First-principles data

* ErIr3B2 (P6/mmm, hexagonal): r2SCAN ΔE<sub>f</sub> -0.77 eV atom⁻¹
* Na4Si2As2O3 (R32): r2SCAN calculated band-gap energy 1.82 eV
* tetragonal Li<sub>2</sub>CoH<sub>4</sub> (#139): r2SCAN magnetic moment 0.00 μ_B/atom
* trigonal Ni<sub>2</sub>BeSi<sub>2</sub> (#164): PBE ΔE<sub>f</sub> -0.46 eV atom⁻¹
* orthorhombic BeSiN<sub>2</sub> (beryllium silicon nitride) (#26): r2SCAN bulk modulus B<sub>0</sub> 243 GPa
* monoclinic NH<sub>4</sub>Cu<sub>2</sub>F<sub>5</sub> (#9): a study of an altermagnet's splitting in HSE06 (with r²SCAN's k-mesh correction) (remark: from a coarse k-mesh) HSE06 mean altermagnetic band splitting 0.071 eV
* monoclinic AgFe<sub>2</sub>VO<sub>6</sub> (#5): PBE mass density 3.55 g/cc, decomposition energy (negative if stable) 11 meV atom⁻¹, crystal binding energy relative to isolated atoms 5.12 eV atom⁻¹
* trigonal Ba<sub>3</sub>Fe<sub>2</sub>TiO<sub>9</sub> (#156): r2SCAN (remark: the magnetic order is undecided) maximum local magnetic moment 3.65 μB, magnetization 0.50 T, energetic preference for ferromagnetism over the lowest-lying alternative ordering 0.9 meV per magnetic atom
* rhombohedral Mn<sub>3</sub>WO<sub>6</sub> (#148): r²SCAN+U volume per atom 12.0 Å3/atom; vs experiment: volume 11.96 Å³/atom (diffraction)
* rhombohedral Zn<sub>2</sub>P<sub>2</sub>Se<sub>6</sub> (zinc phosphorus triselenide) (#148): HSEsol ΔE<sub>f</sub> -0.40 eV atom⁻¹
* orthorhombic MgH<sub>2</sub>P<sub>2</sub>O<sub>5</sub> (#40): PBE ΔE<sub>f</sub> -1.82 eV atom⁻¹
* rock-salt lanthanum mononitride: r²SCANh calculated band-gap energy 0.75 eV
* Pb2MgTeO6 (R-3): HSE06 volume per atom 12.7 Å3/atom; vs experiment: Pb2MgTeO6 (Fm-3m): volume 12.79 Å³/atom (diffraction)
* AgBAs2S5 (P2): HSE06 calculated minimum direct energy gap 2.37 eV
* tetragonal IrCuAu<sub>2</sub>Be<sub>2</sub> (#123): r2SCAN ΔE<sub>f</sub> -0.31 eV atom⁻¹
* orthorhombic TbPtGe<sub>2</sub> (#71): r2SCAN volume per atom 19.3 Å3/atom; vs experiment: volume 19.14 Å³/atom (diffraction)
* rhombohedral Cs<sub>3</sub>Bi<sub>2</sub>Cl<sub>9</sub> (cesium nonachlorodibismuthate) (#166): r²SCAN+rVV10 mass density 4.18 g/cc, decomposition energy (negative if stable) -15 meV atom⁻¹, crystal binding energy relative to isolated atoms 3.17 eV atom⁻¹; vs experiment: Cs3Bi2Cl9 (Pnma): density 3.848 g/cm³ (298 K)
* hexagonal Ba<sub>3</sub>Ca<sub>3</sub>GaBi<sub>2</sub> (#189): r2SCAN mass density 4.96 g/cc, decomposition energy (negative if stable) 8 meV atom⁻¹, crystal binding energy relative to isolated atoms 3.01 eV atom⁻¹, N(E<sub>F</sub>) 0.64 per eV per atom
* monoclinic CdZnI<sub>4</sub> (#6): r²SCAN+rVV10 ΔE<sub>f</sub> -0.64 eV atom⁻¹
* Lu2Ni8Be9 (R-3m): r2SCAN bulk modulus B<sub>0</sub> 151 GPa
* titanite-type CaSi<sub>2</sub>O<sub>5</sub> (#15): r2SCAN magnetic moment 0.00 μ_B/atom
* monoclinic Si<sub>3</sub>O<sub>5</sub>(OH)<sub>2</sub> (#5): r²SCAN+rVV10 volume per atom 11.5 Å3/atom
* tetragonal TlMnCrTe<sub>2</sub> (#119): r2SCAN maximum local magnetic moment 4.14 μB, magnetization 0.00 T, energetic preference for ferromagnetism over the lowest-lying alternative ordering -407 meV per magnetic atom
* tetragonal KCoS<sub>2</sub> (#122): r2SCAN maximum local magnetic moment 1.66 μB, magnetization 0.00 T, Fermi-level spin polarization magnitude 0.0 %, energetic preference for ferromagnetism over the lowest-lying alternative ordering -157 meV per magnetic atom